First-principles data

compound & symmetry & system & theory & remark & result & observed \\
\hline
rhombohedral Ag$_2$Ga$_3$Al$_3$ & R32, #155 & - & PET-OMAD-S (machine-learned potential) & without LO-TO splitting & highest-frequency Γ mode without LO–TO splitting 328 cm^-1 & - \\
NbCuNi6 & Cmmm & - & vdW-DF-cx & - & atomic volume 11.4 Å³ per atom & - \\
wurtzite InAs & P63mc & - & PET-OMAD-S (machine-learned potential) & - & atomic volume 28.3 Å³ per atom & InAs (F-43m): volume 27.79 Å³/atom (diffraction) \\
monoclinic HfZrSe$_2$Te$_2$ & C2/m, #12 & under biaxial strain of -1.6% in the (100) plane & rVV10 & without LO-TO splitting & highest-frequency Γ mode without LO–TO splitting 221 cm^-1 & - \\